{"formula": "3C-SiC", "case": "(110)-oriented surface, H-passivated thin film, t = 7.8 Å", "xc": "optB88-vdW", "ionization energy [eV]": 5.37}
{"formula": "brucite H2MgO2", "case": "freestanding sheet, 1L nanosheet", "xc": "rVV10", "ionization energy [eV]": 4.68}
{"formula": "rock-salt AlN", "case": "(110)-oriented surface, 8.6 Å thick layer", "xc": "GGA-PBEsol", "ionization energy [eV]": 4.58, "observed": "AlN (P63mc): ionisation energy = 9.5 eV (air-exposed epitaxial film, unchanged after sputter and anneal, synchrotron ARUPS)"}
{"formula": "Li3PS2Se2", "sg": "Fmm2, #42", "case": "(110)-oriented surface, 5.8 Å thick layer", "xc": "HSE06@PBE", "remark": "doubtful: the step to a band edge, which was taken from another method's bands, may not hold here", "ionization energy [eV]": 6.11}
{"formula": "In2S2Se", "sg": "C2, #5", "case": "(100)-oriented surface, 9.9 Å thick layer", "xc": "GGA-PBE", "ionization energy [eV]": 5.92}
{"formula": "ordered W0.5Mo0.5Se2", "sg": "Pm, #6", "case": "freestanding sheet, 4-layer slab", "xc": "DFT-LDA", "remark": "doubtful", "ionization energy [eV]": 5.21}
{"formula": "Ga3As2Sb", "sg": "Imm2, #44", "case": "(010)-oriented surface, 18.5 Å thick layer", "xc": "HSE06@PBE", "ionization energy [eV]": 4.83}
{"formula": "Li4SSe", "sg": "R-3m", "case": "(11-20) surface, 8.3 Å film", "xc": "DFT-LDA", "ionization energy [eV]": 5.47}
{"formula": "3R-MoS2", "sg": "R3m", "case": "sheet, 1 layer", "xc": "DFT-LDA", "ionization energy [eV]": 6.16, "observed": "MoS2 (2H monolayer, P63/mmc): ionisation energy = 6.02 eV (monolayer, UPS)"}
{"formula": "HfSSe", "sg": "P21/m, #11", "case": "freestanding sheet, 3-layer slab", "xc": "r2SCAN+D3(BJ)", "ionization energy [eV]": 6.15}
{"formula": "PtSSe", "sg": "C2/m, #12", "case": "freestanding sheet, 1L nanosheet", "xc": "rev-vdW-DF2", "ionization energy [eV]": 6.09}
{"formula": "NiTiSi", "sg": "F-43m, #216", "case": "(110)-oriented surface, 7.9 Å thick layer", "xc": "GGA-PBE", "ionization energy [eV]": 4.09}
{"formula": "NaCl-type NaI", "case": "(110)-oriented surface, 11.3 Å thick layer", "xc": "vdW-DF-cx", "ionization energy [eV]": 5.61, "observed": "NaI (Fm-3m): ionisation energy = 7.26 eV (photoelectric threshold)"}
{"formula": "β-Y2Si2O7", "sg": "C2/m", "case": "(110) surface, 16.1 Å film", "xc": "PBE0@PBE", "ionization energy [eV]": 8.06}
{"formula": "ordered AlP0.5As0.5", "sg": "P3m1, #156", "case": "(11-20)-oriented surface, 11.9 Å thick layer", "xc": "r²SCAN", "ionization energy [eV]": 5.77}
{"formula": "Bi2O2Te", "case": "(101) film, about 8 Å thick (on the ordered crystal's own axes), with As for the outermost Bi", "xc": "GGA-PBEsol", "ionization energy [eV]": 5.34}